Computed values

r2SCAN meta-GGA predicts that Ga2AlAs3 (space group P3m1) has a volume per atom of 22.8 A^3/atom.
rev-vdW-DF2 predicts that I1 Mo1 P1 (space group No. 187) has a magnetic moment of 0.35 Bohr magnetons per atom.
PET-OMAD-S (machine-learned potential) predicts that Li3 Pb1 (space group No. 225) has a lowest zone-center optical phonon frequency (negative if imaginary) of 187.9 cm^-1.
DFT (PBE) gives cementite (iron carbide) (-1% [001] uniaxial strain) an average DOS within approximately ±0.4 eV of the Fermi level of 0.859 states/eV per atom, a spin polarization ratio near the Fermi energy of -18.61 %, a maximum local spin moment of 2.002 μB, an E_strain of 0.744 meV atom⁻¹ and a uniaxial stress (tension positive) of -2.088 GPa.
DFT (PBE) gives Mg1 Nb3 (space group No. 221) (remark: doubtful: it includes the strain energy of another functional's geometry) a ΔE (vs. Pm-3n phase) of 6.740 meV atom⁻¹.
r2SCAN meta-GGA predicts that F4 Na1 P1 (space group No. 166) (remark: doubtful) has an electron band mass of 2.28 m_e.
DFT (PBEsol) predicts that Be (space group P63/mmc) (at 16 GPa) has a ρ × λ parallel to the c axis of 24.52 10⁻¹⁶ Ω m².
TPSS gives Al1 Pb1 Y1 (space group No. 63) (remark: doubtful: it includes the strain energy of another functional's geometry) an E_form of -0.32 eV/atom.
DFT (PBE) predicts that Cr1 Fe1 Ni2 (space group No. 99) has a magnetic moment of 0.69 Bohr magnetons per atom.
DFT (PBEsol) gives B2 RuAl (space group Pm-3m) (-1.5% biaxial strain in the (111) plane) an average DOS within approximately ±0.2 eV of the Fermi level of 0.756 states/eV per atom, an avg. Fermi velocity vF of 5.782 10⁵ m/s, an E_strain of 8.690 meV atom⁻¹ and a mean in-plane stress (negative in compression) of -7.046 GPa.
PBE+D3(BJ) predicts that IrSe2 (iridium diselenide) (space group No. 164) (-1.2% (0001) biaxial strain) has a perpendicular strain ε⊥ along the (0001) normal of 0.986 %.
DFT (PBE) gives a free-standing 2D crystal of Mo1 Re1 S4 (+1.6% equibiaxial in-plane strain) a lowest zone-center optical phonon frequency (negative if imaginary) of 120.1 cm^-1.
DFT (PBEsol) predicts that cubic strontium nickel molybdate ([001], [110] shear strain component = +1.5%) has an average nearest-neighbor distance of 2.087 Å, a shortest Ni–X distance (X in the first shell) of 1.996 Å and a longest Ni–neighbour distance in the first coordination sphere of 1.997 Å.
PBE0@PBE predicts that CdZnMo2O8 (space group P2) (-0.8% biaxial strain in the (100) plane) has a computed band-gap energy of 4.75 eV.
r2SCAN meta-GGA predicts that Co1 Hf1 Pd1 Si2 (space group No. 67) has an average DOS within approximately ±0.2 eV of the Fermi level of 0.533 states/eV per atom.
r2SCAN meta-GGA predicts that IrSn4 (space group Ccce) (+1.5% biaxial strain in the (001) plane) has a length of lattice vector a of 6.439 Å, a b lattice parameter of 11.84 Å, a unit-cell edge length c of 6.216 Å, a theoretical density of 9.351 g/cm³, an average nearest-neighbor distance of 2.769 Å and a shortest Ir–X distance (X in the first shell) of 2.769 Å.
DFT-LDA gives Se3 Te1 Ti2 (space group No. 156) (+0.5% (0001) biaxial strain) a DOS at EF of 0.474 states/eV per atom, an E_strain of 0.325 meV atom⁻¹ and a mean in-plane stress (negative in compression) of 0.581 GPa.
LAK gives Nb1 Sn1 Te4 (space group No. 156) (at the lattice parameters of VSnTe4) an average DOS within approximately ±0.2 eV of the Fermi level of 0.618 states/eV per atom.
PET-OMat-S (machine-learned potential) predicts that α-GaPO4 (space group P3121) has a volume per atom of 13.6 A^3/atom. In the lab, GaPO4 (P3121) shows a volume of 12.74 Å³/atom (293 K, diffraction).
PBE+D3(BJ) gives 2H-tantalum disulfide (space group No. 194) a volume per atom of 18.4 A^3/atom. When TaS2 (P63/mmc) is measured, the volume is 19.18 Å³/atom (diffraction).
r2SCAN meta-GGA predicts that ErTaO4 (erbium tantalate) (space group No. 119) has an average DOS within approximately ±0.2 eV of the Fermi level of 0.880 states/eV per atom, a spin polarization ratio near the Fermi energy of -100 % and a maximum local spin moment of 2.903 μB.
rVV10 gives hexagonal Ge2Bi2Te5 a volume per atom of 32.6 A^3/atom.
r2SCAN meta-GGA predicts that Cs2LiYCl6 (CLYC) (space group No. 123) (P4/mmm atomic arrangement with 33% mixed pairs) has a volume per atom of 30.6 A^3/atom. Measurements on Cs2LiYCl6 (Fm-3m) find a volume of 28.82 Å³/atom (diffraction).
CHGNet 0.3.0 (machine-learned potential) predicts that high quartz (silica) (+4.5% [1-100] uniaxial strain) has an E_strain of 9.568 meV atom⁻¹ and a uniaxial stress (tension positive) of 5.117 GPa.